First-principles data

We ran PW91 on ordered Cd$_{0.5}$Hg$_{0.5}$S in P$\bar{4}$m2 and found that its volume is 26.6 Å³ per atom.
When Mg2Cd2S3Se in Cmmm (+2% biaxial strain in the (010) plane, other dimensions held) is calculated with DFT (PBE), the lowest optical phonon at the zone centre (negative if imaginary) is -79.43 cm⁻¹.
We ran DFT (PBEsol) on anti-CdI2-type Ti2O in P-3m1 (-4.5% biaxial strain in the (0001) plane, other dimensions held) and found that its calculated band gap is 0.00 eV.
When Ga$_4$Te$_2$SeS in P3m1 is calculated with HSE06@PBE, the calculated smallest direct gap is 0.900 eV.
We ran DFT (PBE) on ScFeLa$_2$O$_6$ in R$\bar{3}$ (remark: doubtful: the run may have ended in a false, metastable or unconverged electronic or spin state) and found that its density of states within about 0.2 eV of the Fermi level is 0.549 states/eV per atom, its spin polarisation near the Fermi level is -100 % and its largest spin moment on one atom is 0.925 μB.
When AlNbN2Br2 in Pm (+0.5% biaxial strain in the (100) plane) is calculated with PBE+D3(BJ), the lattice constant a is 5.631 Å, the lattice constant b is 3.277 Å, the lattice constant c is 5.688 Å, the density is 4.896 g/cm³, the mean distance to the nearest neighbour is 2.193 Å and the shortest distance from N to its first shell of neighbours is 1.918 Å.
When PtMnF$_6$ in R$\bar{3}$ is calculated with DFT (PBE) (remark: not the ground state), the elastic constant C44 is 34.18 GPa and the largest spin moment on one atom is 3.898 μB.
When Na$_3$SbO$_4$ (sodium orthoantimonate) in I$\bar{4}$3m is calculated with MACE-MPA-0 (machine-learned potential) (remark: without LO-TO splitting), the highest zone-center phonon frequency is 686 cm⁻¹.
We ran rSCAN on Mn$_2$PtPd in F$\bar{4}$3m (remark: not the ground state) and found that its density of states within about 0.2 eV of the Fermi level is 0.682 states/eV per atom, its mean Fermi velocity is 4.475 10⁵ m/s, its spin polarisation near the Fermi level is -56.74 % and its largest spin moment on one atom is 4.043 μB. Experiment gives Mn2PtPd (L1_0 (CuAu-I type), Pt/Pd disordered, P4/mmm) an ordered moment of 4.093 μB (for Mn, 296 K, neutron powder diffraction).
When Hg$_5$SSe$_2$Te$_2$ in Imm2 is calculated with PBE0 (remark: doubtful: the k-points may have missed a band edge, or a crossing of bands), the calculated smallest direct gap is 0.286 eV.
We ran PET-OMat-S (machine-learned potential) on In3GaP4 in P-43m and found that its volume is 25.0 Å³ per atom.
We ran optB88-vdW on GeSSe in P2/m and found that its lowest optical phonon at the zone centre (negative if imaginary) is 72.75 cm⁻¹.
When PtS in P42/mmc (+1.5% biaxial strain in the (100) plane, other dimensions held) is calculated with DFT (PBEsol), the energy relative to the unstrained cell is 9.860 meV/atom and the mean in-plane stress, positive in tension is 5.634 GPa.
When Ga$_4$PAs$_2$Sb in P1 (P1 configuration, 60% heteroatomic pairs) is calculated with PET-OMat-S (machine-learned potential), the volume is 24.5 Å³ per atom.
We ran DFT-LDA on CdO (cadmium(II) oxide) in P4/nmm (remark: doubtful) and found that its density of states within about 0.2 eV of the Fermi level is 0.137 states/eV per atom.
When NbTaAsP in Imm2 ((001) biaxial strain, ε = +2.4%) is calculated with WC, the density of states within about 0.2 eV of the Fermi level is 0.184 states/eV per atom.